First-principles data

| Formula | Space group | Case | Functional | Remark | Result | observed |
|---|---|---|---|---|---|---|
| Cd3Pt2Au | P4/mmm | - | HSE06 hybrid DFT | - | volume 17.7 Å^3/atom | - |
| MgZn2F6 | P-31m | - | r2SCAN meta-GGA | - | formation energy from the elements -2.97 eV atom⁻¹ | - |
| Bi2O2Se | I4/mmm | [100] axis strained uniaxially by +0.5% | DFT-LDA | - | calculated bandgap 0.29 eV | - |
| Lu6NbO12 | R-3 | - | HSE06 hybrid DFT | - | volume 12.8 Å^3/atom | - |
| BaZnOS | P63mc | - | PBEsol+U+D4 | - | volume 20.5 Å^3/atom | BaZnOS (Cmcm): volume = 19.47 Å³/atom (240 K, diffraction) |
| KLa2NbO6 | C2/m | - | r2SCAN+D3(BJ) | - | volume 15.6 Å^3/atom | - |
| SnB2TiSe6 | R-3 | - | DFT (PBEsol) | - | volume 22.7 Å^3/atom | - |
| Sb4Te4SeS | P2/m | - | r2SCAN+D3(BJ) | without LO-TO splitting | highest optical phonon frequency at Γ 188 1/cm | - |
| YAg2Zn2 | I4/mmm | - | DFT-LDA | - | formation energy from the elements -0.24 eV atom⁻¹ | - |
| Mg4STe3 | R3m | - | DFT-LDA | doubtful: it includes the strain energy of another functional's geometry | formation energy from the elements -0.96 eV atom⁻¹ | - |
| CsAuZnSe2 | Cmme | - | HSE06 hybrid DFT | - | lattice parameter a 6.420 angstrom; cell length b 14.00 angstrom; c 6.696 angstrom; ρ_calc 6.106 g/cm^3; mean NN distance 2.716 angstrom; mean nearest-neighbour (NN) distance of selenium for a coordination number of 3 2.486 angstrom | - |
| Ag2CdI4 | P-42m | - | DFT (PBEsol) | - | static dielectric constant ε_0 7.1 | - |